In experiments on Se (P3221) at ambient pressure, the volume is 27.10 Å³/atom (diffraction). With PET-MAD-S 1.6+D3(BJ) (machine-learned potential), we obtain for t-selenium (at 3 GPa) a volume per atom of 23.7 Å3/atom.